CaAuP (P63/mmc): theory against experiment

Lattice constant a
- calculated, PBEsol: 4.23 Å
- calculated, r²SCAN: 4.262 Å
- measured: 4.245 Å (diffraction)

Volume
- calculated, rev-vdW-DF2: 20.66 Å³/atom
- calculated, BLYP: 22.48 Å³/atom
- calculated, HISS: 20.78 Å³/atom
- calculated, BEEF-vdW: 21.66 Å³/atom
- calculated, SevenNet-l3i5 (machine-learned potential): 21.36 Å³/atom
- calculated, r²SCAN: 20.8 Å³/atom
- calculated, HSE06: 20.87 Å³/atom
- calculated, LDA: 19.76 Å³/atom
- calculated, PBEsol: 20.25 Å³/atom
- calculated, PET-MAD-S 1.6 (machine-learned potential): 20.92 Å³/atom
- calculated, SCAN: 20.45 Å³/atom
- calculated, PBE: 21.22 Å³/atom
- calculated, rSCAN: 20.95 Å³/atom
- calculated, TM: 20.27 Å³/atom
- measured: 20.47 Å³/atom (diffraction)

Lattice constant c
- calculated, PBEsol: 7.839 Å
- calculated, r²SCAN: 7.945 Å
- measured: 7.87 Å (diffraction)